With DFT-PBE, we obtain for c-boron monoarsenide(1 1 0) surface (film 20.4 angstroms in thickness) an electron affinity of 4.75 eV.
With WC, we obtain for orthorhombic AgLiF₂(1 0 0) surface (Pmn2₁, orthorhombic) (film 9.4 angstroms in thickness) an electron affinity of 4.89 eV.
With DFT (r2SCAN), we obtain for a two-dimensional (2D) nanosheet of α-molybdic oxide (1L) an electron affinity of 6.90 eV. As measured, MoO3 (Pnma) has an electron affinity of 6.4 eV.
Calculations on wurtzite magnesium selenide(112̄0) surface (P6₃mc, hexagonal) (film 10.6 angstroms in thickness) with DFT (r2SCAN) yield an electron affinity of 3.02 eV.
With DFT-PBEsol, we obtain for the (1 0 0) facet of orthorhombic silver orthothiophosphate (Ag₃PS₄) (Pmn2₁, orthorhombic) (film 3.8 angstroms in thickness) an electron affinity of 3.49 eV.
Calculations on the (1 0 0) facet of stishovite (silicon(IV) oxide) (P4₂/mnm, tetragonal) (film 12.7 angstroms in thickness) with r2SCAN+D3(BJ) yield an electron affinity of 3.69 eV. Experimentally, SiO2 (phase not stated) has an electron affinity of 0.9 eV.
With DFT (LDA), we obtain for a two-dimensional (2D) nanosheet of α-germanium(II) selenide (Pnma, orthorhombic) (1L) an electron affinity of 3.56 eV. As measured, GeSe (Pnma) has an electron affinity of 4.27 eV (ionisation energy less the band gap).
Calculations on the (100) surface of α-PbO2 (Pbcn) (10.1 Å film) with DFT-PBE yield an electron affinity of 7.59 eV.
Calculations on a two-dimensional (2D) nanosheet of rhombohedral ZnSnSe₂ (R3m, rhombohedral) (2-layer-thick film) with hybrid DFT (HSE06) (remark: doubtful) yield an electron affinity of 5.63 eV.
Calculations on a two-dimensional (2D) nanosheet of rhombohedral GeBi₂Te₄ (R3̄m, rhombohedral) (1L) with DFT (LDA) yield an electron affinity of 4.47 eV.
With DFT-PBEsol, we obtain for trigonal ordered ScIn₀.₅Ga₀.₅O₃(101̄0) surface (P3̄m1, trigonal) (film 11.7 angstroms in thickness) an electron affinity of 3.40 eV.
Calculations on orthorhombic ordered Sn₀.₅Ge₀.₅N(0 1 0) surface (Ima2, orthorhombic) (film 7.7 angstroms in thickness) with DFT-PBEsol yield an electron affinity of 3.50 eV.
Calculations on a (110) surface slab of gallium mononitride (GaN) (ca. 11 Å thick, outermost gallium exchanged for boron) with PBE+D4 yield an electron affinity of 4.88 eV.
Calculations on hexagonal ordered Sn₀.₅Si₀.₅C(112̄0) surface (P6₃mc, hexagonal) (film 5.0 angstroms in thickness) with DFT-PBE yield an electron affinity of 4.54 eV.
With HSE06@PBE, we obtain for rhombohedral ordered Si₀.₅Ge₀.₅(112̄0) surface (R3̄m, rhombohedral) (H-terminated 5.9 Å slab) an electron affinity of 2.96 eV.
With HSE06@PBE, we obtain for the (110) surface of zinc-blende CdSe (F-43m) (8.6 Å film) an electron affinity of 4.10 eV. Measurements on CdSe (P63mc) find an electron affinity of 4.95 eV (approximate value).
With DFT (LDA), we obtain for a two-dimensional (2D) nanosheet of monoclinic molybdenum sulfoselenide (MoSeS) (C2/m, monoclinic) (2-layer-thick film) an electron affinity of 4.16 eV.
Calculations on rhombohedral ordered Mg₀.₅Zn₀.₅Te(112̄0) surface (R3m, rhombohedral) (film 4.4 angstroms in thickness) with PBEsol+D3 yield an electron affinity of 2.68 eV.
With rSCAN, we obtain for the (11-20) surface of Al2PAs (R3m) (11.8 Å film) an electron affinity of 4.45 eV.
With PBE0@PBE, we obtain for a two-dimensional (2D) nanosheet of antimony(III) iodide (SbI₃) an electron affinity of 3.52 eV.
Calculations on CsCl-type rubidium chloride(1 1 0) surface (film 16.5 angstroms in thickness) with PBEsol+D3 yield an electron affinity of 0.40 eV. As measured, RbCl (Fm-3m) has an electron affinity of 0.5 eV (film, photoelectric yield with synchrotron radiation).
Calculations on rhombohedral SnPbSeTe(112̄0) surface (R3m, rhombohedral) (film 8.9 angstroms in thickness) with DFT-PBE yield an electron affinity of 3.80 eV.
With DFT-PBEsol, we obtain for monoclinic Al₃PAsSb(0 1 0) surface (Cm, monoclinic) (film 6.1 angstroms in thickness) an electron affinity of 5.15 eV.
With LAK, we obtain for orthorhombic VNbO₅(1 0 0) surface (Pmn2₁, orthorhombic) (film 3.7 angstroms in thickness) an electron affinity of 4.60 eV.
With HSE06@PBE, we obtain for a two-dimensional (2D) nanosheet of trigonal ordered InSe₀.₅S₀.₅ (P3m1, trigonal) (2-layer-thick film) an electron affinity of 4.25 eV.
With PBE0@PBE, we obtain for a sheet of InTe (R3m) (3 layers) (remark: doubtful) an electron affinity of 3.69 eV.
With optB88-vdW, we obtain for monoclinic SiGe₂N₄(0 1 0) surface (P2₁/m, monoclinic) (film 7.6 angstroms in thickness) an electron affinity of 5.04 eV.
Calculations on tetragonal ordered Sn₀.₅Ge₀.₅O₂(0 0 1) surface (I4₁/a, tetragonal) (film 8.2 angstroms in thickness) with PBEsol+D3 yield an electron affinity of 6.76 eV.
With DFT (r2SCAN), we obtain for rhombohedral SnMgSTe(112̄0) surface (R3m, rhombohedral) (film 14.2 angstroms in thickness) an electron affinity of 3.45 eV.
With DFT-PBE, we obtain for trigonal Cd₂SrSb₂(112̄0) surface (P3̄m1, trigonal) (film 9.6 angstroms in thickness) an electron affinity of 3.35 eV.
With HSE06@PBE, we obtain for a (101̄0) surface slab of zinc(II) sulfide (ZnS) (slab thickness of about 10 Å) an electron affinity of 3.49 eV.
Calculations on β-tritin tetranitride(0001) surface (P6₃/m, hexagonal) (film 3.5 angstroms in thickness) with DFT-PBE yield an electron affinity of 4.91 eV.